Simulation summary

LiInS2 (R3m) / GGA-PBEsol (remark: without LO-TO splitting) / highest zone-center phonon frequency: 433 cm⁻¹ [measured: LiInS2 (Pna21): highest zone-centre phonon 400.4 cm⁻¹ (single crystal, polarized infrared reflectivity fit)]